Calculated properties

Compound  Space group  Case  lab value  Method  Calculated bandgap [eV]
Pd₆AsS  P2₁/m, No. 11  -  -  DFT-HSE06  0.00
GdFeSc30Te16Se32  Pmm2  -  -  DFT-HSE06  1.22
BaGe  I41/amd  -  -  r²SCAN+rVV10  0.00
LiAl₂AsS₂  Cmc2₁, No. 36  -  -  DFT-HSE06  2.78
Ra(NO₃)₂ (radium nitrate)  R3̄m, No. 166  NM calculation  -  r²SCAN+rVV10  3.32
InGa2O3N  R3m  -  -  an optimally tuned hybrid with spin-orbit coupling  3.08
Sc8InS4  I4/m  -  -  DFT-r2SCAN  0.00
Bi3SnTa3WO16  P-1  -  -  DFT-HSE06  2.50
Nb₃Si₅As  C2, No. 5  -  -  DFT-HSE06  0.00
Cu₂BeZrTe₄  P4̄2m, No. 111  -  -  DFT-HSE06  1.91
SrCa(SO4)2  P-1  -  -  DFT-HSE06  7.99
Li₃YIn₂S₆  C2/m, No. 12  -  -  HSE06+D3  2.88
La₂CuNbO₆  P2₁/c, No. 14  -  -  DFT-HSE06  2.74
Ba₃Lu₂O₆  I4/mmm, No. 139  -  -  DFT-r2SCAN  2.76
CdZnSn₂N₄  Pc, No. 7  -  -  DFT-HSE06  1.07
MoZn4In7Sn4Sb15I  P1  -  -  DFT-HSE06  0.62
Cu3VO4  Pnma  -  Cu3VO4 (I-42m): optical gap 1.17 eV (roughly, at an unstated temperature, by diffuse reflectance, on a powder)  r²SCAN+U  0.78
VO(AsO4)  P-1  -  -  DFT-HSE06  4.00
In₃AlN₄  Cm, No. 8  -  -  DFT-HSE06  1.47
NaLaSiO₄  Pnma, No. 62  -  -  DFT-HSE06  5.69
Ca₄GeI₄  C2/m, No. 12  -  -  DFT-HSE06  1.11
PbInTe2  R-3m  -  -  r²SCAN+rVV10  0.00
LiCu2PSe4  I-4  -  -  HSE06+D3  1.78
Rb₄Tl₂PbHg₈CdS₁₆  F222, No. 22  -  -  DFT-HSE06  1.72
TiMoN₂  Pnma, No. 62  -  -  DFT-PBEsol  0.00
corundum-type vanadium(III) oxide  R3̄c, No. 167  -  V2O3 (monoclinic, antiferromagnetic insulator, C2/c): band gap 0.75 eV (single crystal, optical conductivity)  DFT-HSE06  1.62
BiAlWO₆  Pna2₁, No. 33  -  -  DD-r²SCANH with spin-orbit coupling  3.92
Th₃Al₂C  I4/mmm, No. 139  -  -  DFT-r2SCAN  0.00
ZnGa₂GeN₄  Pmn2₁, No. 31  -  ZnGa2GeN4 (alloy, P63mc): band gap 3.02 eV  DFT-HSE06  3.24
TlRhS₂  R3̄m, No. 166  -  -  DFT-HSE06  0.15
BiHgO2Cl  C2/m  -  -  DFT-HSE06  3.11
Be₄BPS₄  Pmn2₁, No. 31  -  -  DFT-HSE06  2.97